Calculated properties

KGeO<sub>6</sub>I [P312, No. 149] / PBEsol (remark: without LO-TO splitting) / highest optical phonon frequency at Γ 688 cm^-1
InGa<sub>2</sub>AsSb<sub>2</sub> [P3m1, No. 156], -4.5% biaxial strain parallel to (10-10), zero out-of-plane strain / MACE-MPA-0 (machine-learned potential) (remark: without LO-TO splitting) / highest optical phonon frequency at Γ 235 cm^-1
CdGaSbTe [R3m, No. 160], +2.25% equibiaxial strain in (0001) / SevenNet-0 (machine-learned potential) (remark: without LO-TO splitting) / highest optical phonon frequency at Γ 156 cm^-1
V<sub>2</sub>NiSi<sub>2</sub> [P4/mbm, No. 127] / PBEsol (remark: without LO-TO splitting) / highest optical phonon frequency at Γ 535 cm^-1
NaAu [Fm-3m, No. 225] / LDA (remark: without LO-TO splitting) / highest optical phonon frequency at Γ 171 cm^-1
BaYZn<sub>2</sub>Ge<sub>2</sub> [P-3m1, No. 164] / PBEsol (remark: without LO-TO splitting) / highest optical phonon frequency at Γ 243 cm^-1
CoPdAs [F-43m, No. 216], keeping the RuPdAs lattice / SOGGA (remark: without LO-TO splitting) / highest optical phonon frequency at Γ 216 cm^-1
In3Al3P2Sb4 [P3m1], at 1.5 GPa / PBEsol (remark: without LO-TO splitting) / highest optical phonon frequency at Γ 423 cm^-1
GeO<sub>2</sub> [Ima2, No. 46], +2% [100] uniaxial strain / PBEsol (remark: without LO-TO splitting) / highest optical phonon frequency at Γ 949 cm^-1; vs expt.: unstrained GeO2 (rutile, P42/mnm): highest zone-centre phonon = 870 cm⁻¹ (single crystal, nonpolarized backscattering Raman)
wolframite-type NiMoO4 [P2/c], +2.4% uniaxial strain along [100] / HSE06 (remark: not the ground state; without LO-TO splitting) / highest optical phonon frequency at Γ 889 cm^-1; vs expt.: unstrained NiMoO4 (P2/c): highest zone-centre phonon = 852 cm⁻¹ (polycrystal, 295 K, Raman spectroscopy)
In<sub>3</sub>Al<sub>3</sub>NP<sub>5</sub> [P3m1, No. 156], +1.5% [1-100] uniaxial strain / CHGNet 0.3.0 (machine-learned potential) (remark: without LO-TO splitting) / highest optical phonon frequency at Γ 337 cm^-1
HfNI [P4/nmm, No. 129], keeping the ThNI lattice / MACE-MPA-0+D3(BJ) (machine-learned potential) (remark: without LO-TO splitting) / highest optical phonon frequency at Γ 502 cm^-1
Na<sub>2</sub>H<sub>2</sub>SSe [Pm, No. 6] / PBEsol (remark: without LO-TO splitting) / highest optical phonon frequency at Γ 2500 cm^-1
zinc-blende CdTe [F-43m], +3% shear strain between [001] and [110] / HSE06 (remark: without LO-TO splitting) / highest optical phonon frequency at Γ 137 cm^-1; vs expt.: unstrained CdTe (F-43m): highest zone-centre phonon = 141 cm⁻¹ (Raman scattering)
In<sub>2</sub>NP [P3m1, No. 156] / PBEsol (remark: without LO-TO splitting) / highest optical phonon frequency at Γ 523 cm^-1
MgY<sub>2</sub>Rh<sub>2</sub> [Immm, No. 71], at a pressure of 3 GPa / PBEsol (remark: without LO-TO splitting) / highest optical phonon frequency at Γ 339 cm^-1
BaMg2As2O8 [R-3], at 6 GPa / PBEsol (remark: without LO-TO splitting) / highest optical phonon frequency at Γ 899 cm^-1
VCo3S4 [P-43m], on the lattice of VCo3Se4 / r2SCAN (remark: without LO-TO splitting) / highest optical phonon frequency at Γ 468 cm^-1
V3Mo3Al2C4 [P-3m1] / PET-OMat-S (machine-learned potential) (remark: without LO-TO splitting) / highest optical phonon frequency at Γ 686 cm^-1
B19 MoRh [Pmma], +4.5% shear strain between [100] and [001] / PET-MAD-S 1.6 (machine-learned potential) (remark: without LO-TO splitting) / highest optical phonon frequency at Γ 226 cm^-1
V<sub>2</sub>CP<sub>2</sub> [C2/m, No. 12] / rVV10 (remark: without LO-TO splitting) / highest optical phonon frequency at Γ 610 cm^-1
IrRhCdGa [F-43m, No. 216] / HSE06 (remark: without LO-TO splitting) / highest optical phonon frequency at Γ 212 cm^-1
ordered LaRuSi<sub>0.75</sub>Ge<sub>0.25</sub> [I4mm, No. 107] / PBEsol (remark: without LO-TO splitting) / highest optical phonon frequency at Γ 357 cm^-1
RbK2TlI4 [P2/m] / vdW-DF-cx (remark: without LO-TO splitting) / highest optical phonon frequency at Γ 122 cm^-1
ZrTe<sub>4</sub> [P4/mcc, No. 124] / PET-OMAD-S (machine-learned potential) (remark: without LO-TO splitting) / highest optical phonon frequency at Γ 229 cm^-1
ScZrN<sub>2</sub> [P4/mmm, No. 123], -1% [110] uniaxial strain / PBEsol (remark: without LO-TO splitting) / highest optical phonon frequency at Γ 538 cm^-1
Ba<sub>2</sub>Sr<sub>3</sub>Pd [Immm, No. 71], -2.4% equibiaxial strain in (001) / PBEsol (remark: without LO-TO splitting) / highest optical phonon frequency at Γ 158 cm^-1
LuAl<sub>2</sub>Si<sub>2</sub> [P-3m1, No. 164], -0.8% equibiaxial strain in (0001) / PET-OMat-S (machine-learned potential) (remark: without LO-TO splitting) / highest optical phonon frequency at Γ 379 cm^-1
r-BN [R3m], at 1.5 GPa / rev-vdW-DF2 (remark: without LO-TO splitting) / highest optical phonon frequency at Γ 1349 cm^-1; vs expt.: BN (rhombohedral, ABC stacking, R3m) at ambient pressure: highest zone-centre phonon = 1366 cm⁻¹ (powder, Raman spectroscopy)
In<sub>2</sub>BiSbS<sub>2</sub> [Cm, No. 8] / rVV10 (remark: without LO-TO splitting) / highest optical phonon frequency at Γ 247 cm^-1
ordered Ga<sub>2.5</sub>Al<sub>0.5</sub>NP<sub>2</sub> [P3m1, No. 156], -1.6% equibiaxial strain in (11-20) / PET-OMat-S+D3(BJ) (machine-learned potential) (remark: without LO-TO splitting) / highest optical phonon frequency at Γ 624 cm^-1
Sn<sub>2</sub>Si<sub>3</sub>Se<sub>6</sub> [C2, No. 5] / PET-MAD-S 1.6 (machine-learned potential) (remark: without LO-TO splitting) / highest optical phonon frequency at Γ 298 cm^-1